First-principles data

Task: estimate the r2SCAN meta-GGA result for the (100) surface plane of BaMg2AgGa (I4mm, tetragonal) (7.0 Å thick) (remark: doubtful).
Answer: near-Fermi-level density of states (DOS, window half-width ≈ 0.2 eV) 0.656 states/eV per atom

Task: estimate the HSE06 hybrid DFT result for Rb2MgI4 (I4/mmm, tetragonal).
Answer: bulk modulus K 13 GPa

Q: What does DFT (PBEsol) give for a Pb-on-Sn substitution (Pb_Sn) (site 1 of 2) in In5Sn3 (P4/mmm, tetragonal) (8.33% Pb substitution) (remark: doubtful)?
A: The near-Fermi-level density of states (DOS, window half-width ≈ 0.4 eV) is 0.467 states/eV per atom.

Task: estimate the DFT (PBEsol) result for a Mg-on-Al substitution (Mg_Al) (site 2 of 3) in InAl6N7 (Imm2, orthorhombic) (16.7% Mg substitution) (remark: doubtful: the moment doesn't fit the electron count, so bands are partly filled on this k-mesh).
Answer: computed largest Eg near the Fermi energy 1.838 eV and computed energy of the lowest unoccupied state relative to the highest occupied state 0.000 eV

Q: What does DFT (PBEsol) give for the neutral Si vacancy (V_Si) in Nb4AuSiC2 (P-6m2, hexagonal) (32-atom simulation cell, with respect to the elemental phases)?
A: The formation energy is 1.80 eV.

Q: What does DFT (PBEsol) give for a Ga-on-Ge substitution (Ga_Ge) in LaZrGe (I4/mmm, tetragonal) (1/10 substitution)?
A: The substitutional energy is 0.90 eV.

Task: estimate the DFT-LDA result for a (10-10)-cut slab of Be2Re (about 11 Å thick, with hafnium in place of the outermost beryllium).
Answer: work function Φ 4.02 eV

Task: estimate the r²SCAN+SOC result for a Zn-on-Ga substitution (Zn_Ga) in VGa2Al8 (P-1, triclinic) (1/6 substitution) (remark: doubtful: it includes the strain energy of another functional's geometry).
Answer: substitutional energy -0.03 eV

Task: estimate the DFT-LDA result for the (100) surface plane of SnGe2 (I-4m2, tetragonal) (d_slab = 8.4 Å, hydrogen termination).
Answer: electron affinity χ 4.14 eV

Task: estimate the DFT-LDA result for a two-dimensional crystal of ScSb5Se3Te6 (Cm, monoclinic) (1L) (remark: doubtful: it includes the strain energy of another functional's geometry).
Answer: E_f -0.33 eV per atom

Q: What does optB88-vdW give for a two-dimensional crystal of SrCdAsI (R-3m, rhombohedral) (1L)?
A: The reciprocal of the direction-averaged inverse hole effective mass is 0.217 mₑ.

Task: estimate the HSE06 hybrid DFT result for a Cu-on-Cd substitution (Cu_Cd) (site 1 of 3) in MgCd3Hg3S7 (P1, triclinic) (1/6 substitution).
Answer: computed energy of the lowest unoccupied state relative to the highest occupied state 0.000 eV

Q: What does OFR2 give for the neutral Ni vacancy (V_Ni) in MgScPdNi (F-43m, cubic) (32-atom simulation cell, with respect to the elemental phases) (remark: doubtful: it includes the strain energy of another functional's geometry)?
A: The formation energy is 0.67 eV.

Q: What does DFT (PBEsol) give for the (100) surface plane of Ga6PAs5 (C2, monoclinic) (6.0 Å thick)?
A: The computed minimum direct band gap is 0.209 eV.

Q: What does PET-MAD-S 1.6 (machine-learned potential) give for Mg2Sc2RhAg3 (I4/mmm, tetragonal)?
A: The bulk modulus K is 82 GPa.

Q: What does SCAN+rVV10 give for the (10-10) surface plane of Zr3RuZn2 (P-3m1, trigonal) (15.9 Å thick)?
A: The work function Φ is 3.85 eV.

Task: estimate the r²SCAN+D4 result for the (100) surface of MgLa2 (Cmcm) (7.6 Å film).
Answer: computed VBM–CBM gap 0.00 eV

Task: estimate the DFT (PBEsol) result for Zr4AuGaN2 (P-6m2, hexagonal).
Answer: average volume per atom 15.9 Å³ per atom

Task: estimate the DFT (PBEsol) result for the (010) surface of NbCo6Al5 (Cmmm) (6.1 Å film).
Answer: surface energy γ 2.18 J m-2

Task: estimate the r2SCAN meta-GGA result for the (001) surface plane of AlP (P42/mnm, tetragonal) (7.8 Å thick).
Answer: computed VBM–CBM gap 2.38 eV
In experiments on bulk AlP (F-43m), the band gap is 2.5 eV (4 K, excitonic edge of the indirect gap).

Q: What does r2SCAN meta-GGA give for the (001) surface plane of Ni2AlP (P21/c, monoclinic) (7.8 Å thick)?
A: The surface energy γ is 2.04 J m-2.

Q: What does PET-OMAD-S (machine-learned potential) give for BaY3Ru (P63/mmc, hexagonal) (remark: without LO-TO splitting)?
A: The maximum zone-center phonon frequency (no LO-TO splitting) is 210 cm^-1.

Task: estimate the DFT (PBEsol) result for Ba2MgCu3Sb4 (C222, orthorhombic).
Answer: near-Fermi-level density of states (DOS, window half-width ≈ 0.4 eV) 0.160 states/eV per atom

Q: What does vdW-DF-C09 give for CaBi2O4 (C2/m, monoclinic)?
A: The E_f is -1.88 eV per atom.

Q: What does DFT (PBEsol) give for Ca2La2Ir (P2/m, monoclinic)?
A: The near-Fermi-level density of states (DOS, window half-width ≈ 0.4 eV) is 0.940 states/eV per atom.

Q: What does r2SCAN meta-GGA give for La2YNi2B2N3 (I4/mmm, tetragonal)?
A: The E_f is -1.19 eV per atom.

Q: What does HSE06 hybrid DFT give for Ta4NbMo2C7 (Cm, monoclinic)?
A: The near-Fermi-level density of states (DOS, window half-width ≈ 0.4 eV) is 0.312 states/eV per atom.

Q: What does r2SCAN meta-GGA give for the (010) surface of Bi2O3 (Pbcn) (10.4 Å film)?
A: The VBM depth below vacuum is 5.02 eV.

Task: estimate the r2SCAN meta-GGA result for the (10-10) surface of Sc3Cu3SiGe2 (P-62m) (5.6 Å film).
Answer: work function Φ 3.32 eV

Q: What does DFT (PBEsol) give for a (100)-cut slab of MgCdZn4O6 (~13 Å slab cut parallel to {001} of the tetragonal parent structure, with Sn occupying the outermost Zn sites)?
A: The electron affinity χ is 3.98 eV.

Q: What does HSE06 hybrid DFT give for a Sn-on-Al substitution (Sn_Al) in rhombohedral LaAlO3 (R-3c, rhombohedral) (1/8 substitution) (remark: doubtful: the k-mesh, or the interpolation on it, may be too coarse)?
A: The computed largest Eg near the Fermi energy is 5.279 eV.
Measurements on undoped LaAlO3 (perovskite, R-3c) find a band gap of 5.6 eV.

Task: estimate the DFT (PBEsol) result for SnSb2Te4 (R-3m, rhombohedral).
Answer: computed energy of the lowest unoccupied state relative to the highest occupied state 0.085 eV